DFT results

When a two-dimensional structure of WS2 (two layers, turned 180°, S over S) is calculated with DFT-LDA, the computed smallest direct gap is 1.919 eV. We ran revPBE+D3(BJ) on Sr (Fm-3m) and found that its volume is 53.1 Å³ per atom. In experiments on it, the volume is 56.32 Å³/atom (diffraction).